Calculated properties

crystal & space group & system & experiment & method & remark & result \\
\hline
Ge2O5Ra (001) & Cmce, orthorhombic & - & - & HSE06, as a correction to r2SCAN & - & ionisation energy by HSE06 at the most stable face 5.44 eV; electron affinity by HSE06 1.66 eV \\
Ca2CuAl2Si3 & P3m1 & (01-13) surface & - & GGA-PBEsol & - & surface energy 1.0 J/m² \\
Ca3RuO6 & R-3 & - & - & r2SCAN meta-GGA & - & bulk modulus 115 GPa \\
BaIr2P2 & C2/c, monoclinic & - & - & r2SCAN meta-GGA & - & energy of formation -1.0 eV per atom \\
LuO3Pr perovskite & - & - & - & r2SCAN+rVV10 & - & mean electron mass 1.85 electron masses \\
Cu9Ga2IrNi2Pt2 & P2/m, monoclinic & - & - & HSE06 hybrid DFT & - & calculated band gap 0.0 eV \\
P23Pd18S13 & P1, triclinic & - & - & r2SCAN meta-GGA & - & energy of formation -0.5 eV per atom \\
ClGa3MgOS4 & P-3m1, trigonal & - & - & r2SCAN+rVV10 & - & energy of formation -1.3 eV per atom \\
Ni3Sn & P63/mmc & - & formation enthalpy -24.6 kcal/mol (MgCd3 type, 298 K) & r2SCAN meta-GGA & - & energy of formation -0.1 eV per atom \\
InGa3O6 & Cm & - & - & HSE06 hybrid DFT & - & energy of formation -1.8 eV per atom \\
N5Ti4 & I4/m, tetragonal & - & - & r2SCAN meta-GGA & - & net moment 0.0 μB per atom \\
zinc tin nitride (11-20) & P31m, trigonal & - & - & r2SCAN+rVV10 & - & surface energy 1.6 J/m² \\
YAlN2 & Pnma & - & - & r2SCAN meta-GGA & - & shear modulus 113 GPa; Young's modulus 279 GPa \\
S2SeY2 & C2/c, monoclinic & Cl atom occupying a S lattice site (Cl_S) & - & the study of a defect in HSE06 (with r2SCAN+rVV10's lattice and size correction) & - & Cl's donor level below the conduction-band bottom, by HSE06 0.12 eV; defect's deepest level by HSE06, from the nearer band edge 0.12 eV \\
holmium titanate & Fd-3m, cubic & NSP calculation & - & r2SCAN meta-GGA & - & energy of formation -3.7 eV per atom \\
La4O7Pd (111) & C2/m, monoclinic & - & - & r2SCAN meta-GGA & - & surface energy 1.0 J/m² \\
NiSbV (311) & F-43m, cubic & - & - & r2SCAN meta-GGA & - & adsorption energy of whole H2 in r2SCAN -0.59 eV \\
indium antimonide-IV & Cmcm, orthorhombic & - & InSb (F-43m): volume 33.85 Å³/atom (diffraction) & r2SCAN+rVV10 & - & volume 28 Å³ per atom \\
Bi2PbSr & P4/mmm, tetragonal & - & - & r2SCAN+rVV10 & - & bulk modulus 44 GPa \\
strontium indium sulfide & Fddd, orthorhombic & Cd atom occupying an In lattice site (Cd_In) & - & r2SCAN+rVV10, against HSE06's band edges & - & defect's donor level, below the conduction-band bottom 2.39 eV; defect's acceptor level, above the valence-band top 0.83 eV; defect's deepest level, from the nearer band edge 0.83 eV; peak energy of the acceptor's emission 1.86 eV; defect's classical barrier to capture 1.51 eV \\
CsGa2Te2Y2 & P-3m1, trigonal & - & - & r2SCAN+rVV10 & - & energy of formation -1.2 eV per atom \\
B8F32Mg3Mn & C2/m, monoclinic & - & - & r2SCAN+rVV10 & - & volume 11 Å³ per atom \\
HfRe2N6 & Pbcn & (110) surface & - & HSE06, as a correction to r2SCAN+rVV10 & about 1.6 eV more on a face of like energy & ionisation energy by HSE06 at the most stable face 6.90 eV; electron affinity by HSE06 4.94 eV \\
bismuth sulfide & Pnma, orthorhombic & - & volume 25.35 Å³/atom (diffraction) & HSE06+D3 & - & volume 24 Å³ per atom \\
BiNaSTe & P4/nmm, tetragonal & - & - & r2SCAN+rVV10 & - & net moment 0.0 μB per atom \\
La3Mg3Ni2Rh & P-62m & (20-21) surface, no spin & - & r2SCAN meta-GGA & - & surface energy 1.0 J/m² \\
Be3CdS5Zn & P21, monoclinic & P atom occupying a S lattice site (P_S) & - & the study of a defect (r2SCAN+rVV10, along one configuration coordinate) & - & room-temperature width of the acceptor's emission band 0.37 eV; defect's Huang-Rhys factor 7.9 \\
Tm3Ni6Cu2 & Im-3m & - & - & r2SCAN meta-GGA & - & energy of formation -0.4 eV per atom \\
LiGeS2 & P-1 & - & - & the study of doping limits (r2SCAN, against HSE06's band edges) & - & n-type doping limit below the conduction-band bottom 1.08 eV \\
S6SiTe24Zn29 & P1, triclinic & - & - & HSEsol & - & density 5.51 g/cm³; energy above competing phases 64 meV/atom \\
Ni26IrPt4AuGe30BSb & Pm & - & - & r2SCAN meta-GGA & - & volume 14 Å³ per atom \\
AgK2NbS4 & Fddd, orthorhombic & - & - & r2SCAN+rVV10 & - & mean electron mass 2.59 electron masses \\